crystal & space group & case & theory & mean atomic volume [Å3/atom] & experiment \\
\hline
MgZn$_2$O$_3$ & #156 & - & PET-OMat-S (machine-learned potential) & 12.3 & - \\
InBr & #63 & -2% uniaxial strain along [100] & rev-vdW-DF2 & 32.0 & unstrained InBr (Cmcm): volume = 32.67 Å³/atom (diffraction) \\